First-principles data

* Bi2Te3 (P-3m1), +1% biaxial strain in the (0001) plane: r2SCAN+D3(BJ) cell volume per atom 36 Å3/atom [experiment: unstrained Bi2Te3 (R-3m): volume 33.87 Å³/atom (diffraction)]